First-principles data

According to r2SCAN+rVV10, C4H7N5O (P-1) has a V/N of 8.3 Å³ per atom. In the lab, C4H7N5O (P-1) shows a volume of 8.73 Å³/atom (100 K, diffraction).
According to DFT-r2SCAN, NbAuIn2 (P4/mmm) has a Fermi-level DOS projected onto Nb 4d orbitals (per eV per Nb atom) of 0.70, a Fermi-level DOS projected onto Au 5d orbitals (per eV per Au atom) of 0.048, a Fermi-level DOS projected onto In 5s orbitals (per eV per In atom) of 0.016 and a Fermi-level DOS projected onto In 5p orbitals (per eV per In atom) of 0.087.
At the DFT-r2SCAN level, HfCrFe (Imma) shows an absolute local spin moment on Hf including SOC of 0.26 μ_B, an absolute local spin moment on Fe including SOC of 2.25 μ_B and a total spin magnetization with SOC of 1.78 μB per formula unit.
At the GW (G0W0@r2SCAN) level, zinc metasilicate ilmenite shows a computed energy band gap of 6.90 eV.
At the r2SCAN+U level, orthorhombic nickel orthoarsenate shows an average Bader volume per Ni atom of 8.5 Å^3, an average Bader volume per As atom of 7.6 Å^3 and an average Bader volume per O atom of 12.0 Å^3.
At the DFT-r2SCAN level, Y2MgPtO6 (R3) shows a heat of formation of -2.72 eV atom⁻¹.
According to DFT-r2SCAN, Y2Pt3Zn (P6_3/mmc) (remark: metallic, and in good metals electrons carry most of the heat) has a B/G of 2.33, a longitudinal elastic wave velocity (vl) of 4.34 km/s, a shear-wave speed cs of 2.27 km/s, an average elastic wave velocity vm of 2.54 km/s, a Debye temperature of 286 K and an amorphous limit of the lattice thermal conductivity of 0.71 W m⁻¹ K⁻¹.
At the DFT-r2SCAN level, AcScO3 (Imma) shows an electron effective mass for density of states calculations of 1.2 m0, a CB effective density of states at 300 K of 3.4e+19 cm^-3, a ΔE to next CB of 0.15 eV, a hole effective mass of 1.5 m0, a density-of-states mass md* for holes of 1.5 m0 and a NV (300 K) of 4.8e+19 cm^-3.
At the DFT-r2SCAN level, YSiO2N (Cmcm) shows a B/G of 1.85, a longitudinal elastic wave velocity (vl) of 7.52 km/s, a shear-wave speed cs of 4.22 km/s, an average elastic wave velocity vm of 4.69 km/s, a Debye temperature of 595 K and an amorphous limit of the lattice thermal conductivity of 1.6 W m⁻¹ K⁻¹.
At the DFT-r2SCAN level, Mn5Rh6Si (Immm) shows a Fermi-level DOS projected onto Mn 3d orbitals (per eV per Mn atom) of 0.27, a Fermi-level DOS projected onto Rh 4d orbitals (per eV per Rh atom) of 0.52 and a Fermi-level DOS projected onto Si 3p orbitals (per eV per Si atom) of 0.18.
At the r2SCAN+U level, Ni3PtO6 (P2_1/c) shows a net magnetization of 0.40 μ_B/atom.
At the r2SCAN+U+rVV10 level, V3SI7 (Cm) shows a net magnetization of 0.55 μ_B/atom.